Computed values

formula; space group; case; functional; remark; result; observed
Li2MnF5; C2/c; -; PBEsol; not the ground state; volume 10.6 Å³ per atom; volume 10.62 Å³/atom (diffraction)
bronze-phase TiO2; -; under biaxial strain of +2.4% in the (010) plane, other dimensions fixed; Buckingham (force field); -; "energy relative to the unstrained cell 17.82 meV/atom; mean in-plane stress, positive in tension 9.380 GPa"; -